Compound & Symmetry & Method & Atomic volume [Å3/atom] & measured \\
\hline
Sr3US7 & Imm2 & r2SCAN+rVV10 & 24.9 & - \\
tetragonal AlMg2La3 & P4/mmm & r²SCAN & 30.3 & - \\
BaCa2Al & P4mm & r²SCAN & 39.1 & - \\
orthorhombic BiTi3Hf2 & Fmmm & r²SCAN & 20.3 & - \\
CsCu2F5 & P21/c & r²SCAN & 15.4 & volume = 15.53 Å³/atom (293 K, diffraction) \\
monoclinic ZnCuRh2 & Cm & r²SCAN & 13.2 & - \\
HfPtZn2 & F-43m & r²SCAN & 15.9 & - \\
tetragonal Al4PdCo3 & P4/mmm & r²SCAN & 12.2 & - \\
cubic WGdRaKO6 & F-43m & r²SCAN & 15.1 & - \\
monoclinic Zn3Cu2Mg4 & C2/m & r²SCAN & 16.8 & - \\
cubic IrNiV6 & Pm-3 & r²SCAN & 13.0 & - \\
SrF3 & P21/m & r²SCAN & 14.0 & - \\
orthorhombic Ga5Zn2La & Immm & r²SCAN & 19.0 & - \\
orthorhombic RhLa2N3 & Immm & r²SCAN & 15.4 & - \\
tetragonal Sn2RbCs2Br7 & I4/mmm & r2SCAN+rVV10 & 40.2 & - \\
rhombohedral Sb3AsTe3 & R-3m & r2SCAN+rVV10 & 30.6 & - \\
tetragonal Bi2InZn2 & I4/mmm & r2SCAN+rVV10 & 25.9 & - \\
anti-ThCr2Si2-type Ce2BiO2 & I4/mmm & r²SCAN & 21.9 & volume = 22.35 Å³/atom (diffraction) \\
orthorhombic CuY4Ge8 & Pmm2 & r²SCAN & 20.5 & - \\
Ti4Ir3Cu & Fmmm & r²SCAN & 14.7 & - \\
Pb3Bi2F12 & P1 & r²SCAN & 15.6 & - \\
tetragonal ZnNi9Zr2 & P4/mmm & r²SCAN & 12.2 & - \\
orthorhombic Nd4GeO8 & Pnma & r²SCAN & 15.0 & Nd4GeO8 (Pmc21): volume = 14.76 Å³/atom (diffraction) \\
monoclinic Rh8Ni3 & C2/m & r²SCAN & 13.1 & - \\
orthorhombic GaCaTlO4 & Cmcm & r²SCAN & 14.1 & - \\
orthorhombic ReRbCl4 & Cmcm & r2SCAN+rVV10 & 25.7 & - \\
monoclinic MnCuTlS3 & P21/m & r²SCAN & 20.4 & - \\
tetragonal Tc3W2Sc & P4/mmm & r²SCAN & 15.7 & - \\
orthorhombic AgNdBaTe2Se & Cmcm & r2SCAN+rVV10 & 31.1 & - \\
SrCoSbO5 & C2/c & r2SCAN+U & 13.4 & - \\
Ca3Ni2V3O12 & I-42d & r2SCAN+U & 11.9 & - \\
triclinic V2IrS6 & P-1 & r2SCAN+rVV10 & 18.4 & - \\